Computed values

Compound  Symmetry  Case  Method  Remark  Result  expt.
DyLuNi$_{2}$Ga$_{4}$  Amm2, No. 38  -  DFT-r2SCAN  not the ground state  magnetic moment per atom 0.62 μB per atom  -
KYbSe$_{2}$  P6$_{3}$/mmc, No. 194  -  DFT-r2SCAN  -  second-order elastic constant C$_{33}$ 73.40 GPa; second-order elastic constant C$_{44}$ 24.24 GPa; Poisson's ratio (Hill) 0.237; polycrystalline P-wave velocity 3.771 km/s; transverse wave speed c$_{T}$ in a polycrystalline solid 2.214 km/s; θ$_{D}$ from elastic constants 240.5 K  -
Ca$_{2}$CdO$_{3}$  P$\bar{3}$m1, No. 164  -  G0W0+BSE  -  refractive index at λ = 589 nm from the Bethe–Salpeter equation 2.086  -
Nb$_{5}$W$_{4}$  I4/mmm, No. 139  -0.5% biaxial strain in the (001) plane  LAK  -  density of states within about 0.2 eV of the Fermi energy 0.787 states/eV per atom  -
BaSr3Sc2O6  C2  -  DFT-PBEsol  -  cell volume per atom 16.2 Å³/atom  -
Sc$_{3}$Au$_{2}$Ga  P4/mmm, No. 123  -  DFT (LDA)  -  density of states within about 0.2 eV of the Fermi energy 0.668 states/eV per atom  -
Lu$_{2}$NbVO$_{8}$  C2, No. 5  -  CAM-B3LYP  -  computed electronic band gap 7.36 eV  -
LaCoZn3  Pm-3m  at 10 GPa  DFT-r2SCAN  -  density of states within about 0.2 eV of the Fermi energy 0.564 states/eV per atom; largest local spin magnetic moment μ$_{spin}$ 0.650 Bohr magnetons  -
MnAl  P4/mmm, No. 123  -0.75% uniaxial strain along [001]  DFT (LDA)  -  density of states within about 0.2 eV of the Fermi energy 0.665 states/eV per atom; mean Fermi velocity ⟨v$_{F}$⟩ 4.121 10⁵ m/s; spin polarization near the Fermi level -37.88 %; largest local spin magnetic moment μ$_{spin}$ 2.000 Bohr magnetons; E$_{strained}$ − E$_{unstrained}$ 0.145 meV/atom; tension-positive uniaxial stress -0.431 GPa  unstrained MnAl (τ, P4/mmm): ordered moment 1.94 μB (for Mn)
Sn$_{3}$Ge$_{5}$Se$_{8}$  P1, No. 1  -  DFT (LDA)  doubtful: it includes the strain energy of another functional's geometry  heat of formation -0.31 eV/atom  -
TaVNi6  Pmm2  +3.6% biaxial strain in the (010) plane, other dimensions held  DFT-r2SCAN  -  mean distance to the closest neighbouring atom 2.478 Å; shortest Ni–neighbor distance in the first coordination shell 2.445 Å; largest Ni–ligand distance in the first coordination shell 2.724 Å  -
C$_{10}$H$_{2}$Cl$_{2}$O$_{2}$S$_{2}$  P2$_{1}$/c, No. 14  at 2 GPa  optB86b-vdW  -  computed electronic band gap 0.51 eV  -
TaPt$_{6}$Sn  P4/mmm, No. 123  -  DFT-HSE06  -  bulk modulus 243 GPa  -
Nb3B4  Immm  -  DFT-PBEsol  -  cell volume per atom 10.3 Å³/atom  volume 10.97 Å³/atom (diffraction)
HgBeP  P63/mmc  -  optPBE-vdW  without LO-TO splitting  highest Γ-point phonon frequency 650 1/cm  -
MgCu$_{2}$SiS$_{4}$  I$\bar{4}$2m, No. 121  -  DFT-PBEsol  without LO-TO splitting  highest Γ-point phonon frequency 499 1/cm  -